formula & symmetry & case & method & remark & result & experiment \\
\hline
TaMo3 & P4/nmm & - & DFT-r2SCAN & - & E_f -0.14 eV/atom & - \\
Y3AsTe2 & P-3m1 & neutral Te vacancy, 54-atom cell & DFT-HSE06 & - & electronic DOS in a window of about ±0.4 eV centered on the Fermi energy 0.410 states/eV per atom & - \\
CuAg₃Hg₂Sn₂Te₈ & No. 5 & - & DFT-PBEsol & - & average distance from Cu to its 4 nearest neighbors 2.555 Å; average distance from Ag to its 4 nearest neighbors 2.721 Å & - \\
Ta₂WSe₂Te₄ & No. 156 & neutral Ta monovacancy (V_Ta) (site 2 of 2), 36-atom cell & rVV10 & doubtful: the cells may differ in a second way, such as a distortion that only some of them made, so their differences needn't come from the stated change & electronic DOS in a window of about ±0.4 eV centered on the Fermi energy 0.483 states/eV per atom & - \\
TiCoNi₂Si₂ & No. 11 & (100)-oriented surface, 11.4 Å film & DFT-PBEsol & - & surface energy 2.16 J/m^2 & - \\
CaMnF₆ & No. 12 & (100)-oriented surface, 3.9 Å film & optPBE-vdW & - & VBM depth below vacuum 7.70 eV & - \\
SnGe₂Si₅ & No. 38 & Sb incorporated on the Sn sublattice (Sb_Sn), 12.5% Sb & DFT-HSE06 & - & calculated largest energy gap near the Fermi level 0.359 eV; calculated gap between the highest occupied and lowest unoccupied levels 0.000 eV & - \\
MgLa₂Sn₈ & No. 65 & Ge incorporated on the Sn sublattice (Ge_Sn) (site 2 of 3), 1 in 24 & DFT (LDA) & doubtful: it includes the strain energy of another functional's geometry & substitution energy 0.12 eV & - \\
Pb8STe7 & P-1 & In substituting for Pb (site 2 of 4), 1 in 16 & DFT-r2SCAN & - & calculated largest energy gap near the Fermi level 0.242 eV; calculated gap between the highest occupied and lowest unoccupied levels 0.000 eV & - \\
OsOF₃ & No. 63 & sheet, 2 layers & optPBE-vdW & - & work function φ 7.90 eV & - \\
WPd3Cu2 & P4/mmm & Ti substituting for W, 1 in 4 & DFT-r2SCAN & - & electronic DOS in a window of about ±0.4 eV centered on the Fermi energy 0.606 states/eV per atom & - \\
MgIn₂GeO₆ & No. 146 & - & DFT-HSE06 & - & calculated largest energy gap near the Fermi level 3.760 eV; calculated gap between the highest occupied and lowest unoccupied levels 3.760 eV & - \\
MnFe₂F₈ & No. 121 & (101)-oriented surface, 8.7 Å film & LDA+U & not the ground state & maximum local spin moment 4.580 μ_B & - \\
chalcopyrite zinc germanium phosphide & No. 122 & - & PET-OMat-S (machine-learned potential) & - & bulk modulus 74 GPa & bulk modulus = 79 GPa (energy-dispersive x-ray diffraction in a diamond anvil cell) \\
Zr₅TiN₆ & No. 12 & neutral Ti-on-Zr antisite defect (Ti_Zr) (site 3 of 3), 36-atom cell & DFT-r2SCAN & - & avg. 1NN radial relaxation around the defect (+ outward, − inward) -0.044 Å; largest host-atom relaxation distance 0.051 Å & - \\
NbRh & P4/mmm & (101) surface, 4.6 Å film & DFT-HSE06 & doubtful: the cells may differ in a second way, such as a distortion that only some of them made, so their differences needn't come from the stated change & electronic DOS in a window of about ±0.2 eV centered on the Fermi energy 0.945 states/eV per atom & - \\